Calculated properties

1. Mo2S2SeTe, two-dimensional (2D) nanosheet, biaxially strained in plane by +1.6%: GW (G0W0 from r2SCAN) computed bandgap energy 2.08 eV
2. Sr6In2O in Fm-3m, no. 225: MACE-MPA-0 (machine-learned potential) heat of formation -0.81 eV per atom
3. C7H9NO2Se in P1, no. 1, cell parameters taken from C7H9NO2S: rVV10 (remark: doubtful: the cell isn't fully relaxed) hole effective mass (harmonic mean over directions) 3.325 m_e
4. SrMgZrVO6 in F-43m, no. 216: PET-OMat-S (machine-learned potential) (remark: without LO-TO splitting) highest Γ-point phonon frequency 843 cm⁻¹
5. CdAg3 in Cmcm, no. 63: PET-OMAD-S (machine-learned potential) volume per atom 17.3 Å³ per atom
6. Ga2ScAl3N4P2 in Cm, no. 8: hybrid DFT (HSE06) computed lowest direct band-gap energy E_dir 0.803 eV
7. ordered AlP0.25Sb0.75 in R3m, no. 160: hybrid DFT (HSE06) (remark: doubtful: it includes the strain energy of another functional's geometry) heat of formation -0.33 eV per atom
8. Mg3SnZn3O7 in R3m, no. 160: SevenNet-0 (machine-learned potential) heat of formation -1.88 eV per atom
9. Ag2Cu2Zn in R-3m, no. 166: DFT (PBEsol) heat of formation 0.04 eV per atom
10. Nb2W3Pt in Cmmm: SG4 computed bandgap energy 0.00 eV
11. AgAuCdSiSe4 in I-4: optB88-vdW volume per atom 26.8 Å³ per atom
12. WTi2Se6 in P-6m2, no. 187: DFT (LDA) electronic DOS in a window of about ±0.2 eV centered on the Fermi energy 0.317 states/eV per atom
13. AgH2PO4 in Fdd2, no. 43: DFT (r2SCAN) heat of formation -1.50 eV per atom
14. TaV2Mo3 in I4/mmm: PET-MAD-S 1.6 (machine-learned potential) Voigt–Reuss–Hill shear modulus 63.55 GPa, polycrystalline Young's modulus (Hill) 169.9 GPa, second-order elastic constant C11 253.9 GPa, second-order elastic constant C12 148.9 GPa, second-order elastic constant C13 116.0 GPa, second-order elastic constant C33 287.8 GPa
15. Fe12Ga2SiGe in I4/mmm, spins ferromagnetic: optPBE-vdW total magnetic moment per atom 1.37 μ_B/atom
16. Si5Ge6C in P3m1, no. 156: MS-PBEl volume per atom 20.0 Å³ per atom
17. 2H-tungsten ditelluride in P63/mmc, no. 194, under 2 GPa: r2SCAN+rVV10 volumetric strain -4.543 %
18. alpha-Ta2C in P-3m1, -3% biaxial strain in the (10-10) plane: DFT (r2SCAN) (remark: doubtful) Fermi-surface average of v_F 4.591 10⁵ m/s
19. gamma-selenium dioxide in Pmc21, no. 26, applied [001]–[100] shear of +5.4%: r2SCAN+D3(BJ) (remark: doubtful: the differences between the cells may be largely numerical noise or rounding) electron effective mass m* 0.88 m_e
20. NiAs-type AlP in P63/mmc, -2.25% biaxial strain in the (11-20) plane: PET-OMAD-S (machine-learned potential) E_strain 9.264 meV per atom, mean in-plane normal stress in the tension-positive convention -4.388 GPa
21. NbIr in P4/mmm: DFT (PBEsol) volume per atom 15.5 Å³ per atom [measured: volume = 15.68 Å³/atom (diffraction)]
22. CrPt9Ag2 in P4/mmm: hybrid DFT (HSE06) (remark: doubtful: it includes the strain energy of another functional's geometry) heat of formation -0.12 eV per atom
23. VNi6Ge6 in P6/mmm, no. 191: DFT (r2SCAN) electronic DOS in a window of about ±0.4 eV centered on the Fermi energy 0.464 states/eV per atom, spin polarization ratio near the Fermi energy -9.37 %, Voigt–Reuss–Hill shear modulus 77.70 GPa, polycrystalline Young's modulus (Hill) 201.1 GPa, second-order elastic constant C11 240.0 GPa, second-order elastic constant C12 106.0 GPa
24. CaHgPH in R-3m: DFT (LDA) computed bandgap energy 0.47 eV
25. Sb2TeSe2 in C2/m: HSE06+D3(BJ) computed lowest direct band-gap energy E_dir 0.324 eV
26. HfZr2VN4 in Cm: DFT (r2SCAN) volume per atom 11.3 Å³ per atom
27. C5H7Br2N5 in Pnma, no. 62, cell parameters taken from C5H7Cl2N5: DFT (LDA) hole effective mass (harmonic mean over directions) 2.143 m_e
28. Mo4AlGeC2 in P-6m2, no. 187, (10-10) biaxial strain, ε = +2.4%: r2SCAN+rVV10 volume per atom 13.6 Å³ per atom
29. Bi4As2Se3 in P-3m1, no. 164: r2SCANh computed lowest direct band-gap energy E_dir 0.932 eV
30. Na2MoOCl5 in I4mm, no. 107: hybrid DFT (HSE06) highest spin magnetic moment among all atomic sites 0.920 Bohr magnetons
31. Sb2SeO6 in Ccce: DFT (PBEsol) strong-absorption edge at α = 10 × 10⁴ cm⁻¹ 2.591 eV, 589 nm reflectivity 24.94 %, n at 589 nm 2.995, extinction coefficient κ (λ = 589 nm) 0.013, n at 193 nm 1.872, extinction coefficient κ (λ = 193 nm) 1.850
32. LaIrGa5 in P4/mmm: LAK (remark: doubtful: it includes the strain energy of another functional's geometry) heat of formation -0.59 eV per atom